First-principles data

| crystal | symmetry | method | result | expt. |
|---|---|---|---|---|
| Dy2Ga5Al2Ge5 | P1 | DFT-PBEsol | atomic volume 22.3 Å^3/atom | - |
| Ba3ZnON2 | P4/mmm | an optimally tuned hybrid with spin-orbit coupling | theoretical band gap E_g 1.29 eV | - |
| Ba2CdAs2 | I4/mmm | HSE06 under pressure (with r2SCAN's cells and pressures) | HSE06 hydrostatic gap deformation potential ∂E_g/∂ln V 3.83 eV; HSE06 volume deformation potential of the minimum direct band gap 0.61 eV | - |
| Mn3RhPt4 | I4/mmm | DFT-PBE | PBE magnetocrystalline anisotropy field 11.8 T; magnetic hardness factor in GGA-PBE 4.19; theoretical maximum magnetic energy product from PBE 23 kJ/m³; magnetization μ_0M (PBE) 0.34 T | - |
| Rb2PbO3 | Cmc2_1 | DFT-r2SCAN | atomic volume 20.4 Å^3/atom | volume = 20.34 Å³/atom (diffraction) |
| platinum disulfide | P6_3mc | optB86b-vdW | magnetic moment per atom 0.00 μB/atom | - |
| GdAuSb | P6_3/mmc | r2SCAN+rVV10 | formation energy per atom -0.97 eV/atom | - |
| RbUBe4As4 | P4/mmm | DFT-r2SCAN | maximum on-site magnetic moment 2.68 Bohr magnetons; absolute spin polarisation at the Fermi level 84 % | - |